Ba2Mg3Ag in R-3m, rhombohedral by TPSS (remark: doubtful: it includes the strain energy of another functional's geometry) -> formation energy per atom -0.09 eV/atom
BeAl2SiN4 in I-42m, tetragonal by LDA -> formation energy per atom -1.56 eV/atom
AuNCO in P21/m by HSE06+D3 -> volume per atom 16.7 Å^3/atom
PtGe2 in Fm-3m, cubic by PBEsol -> second-order elastic constant C44 12.16 GPa, direction-averaged Drude plasma frequency 6.207 eV, orientationally averaged ρλ figure of merit 10.96 10⁻¹⁶ Ω m², isotropic Poisson ratio (VRH) 0.447, longitudinal acoustic velocity (polycrystalline average) 3.790 km/s, polycrystalline transverse sound velocity 1.175 km/s
FeGa2 in Fddd, orthorhombic by r²SCAN -> harmonic average of the effective mass of holes over crystal directions 0.238 m_0, highest zone-center phonon frequency of the computed cell 312.8 1/cm
Y4S2TeSeH4 in C2/m, monoclinic by PBEsol -> bulk modulus 89 GPa
ScPS2Se2 in C2 by r²SCAN -> electron effective mass m* 1.02 m_0
LiIrS2 in P-3m1, trigonal by r²SCAN+D3(BJ)-ATM -> volume per atom 15.6 Å^3/atom
HgO in P63mc, hexagonal by SCAN+rVV10 -> calculated electronic band gap 0.00 eV; vs experiment: HgO (Pnma): band gap 1.9 eV (powder)
CaIn2TiO6 in R3, rhombohedral, under 6 GPa by HSE06+BSE -> lowest bright exciton energy 4.078 eV, refractive index at λ = 589 nm from the Bethe–Salpeter equation 2.248
ZnTa2O6 in Imm2, orthorhombic by N12 (remark: doubtful) -> harmonic average of the effective mass of holes over crystal directions 1.645 m_0
Fe4Cu5 in I4/mmm, tetragonal by rVV10 -> magnetic moment 1.09 μB per atom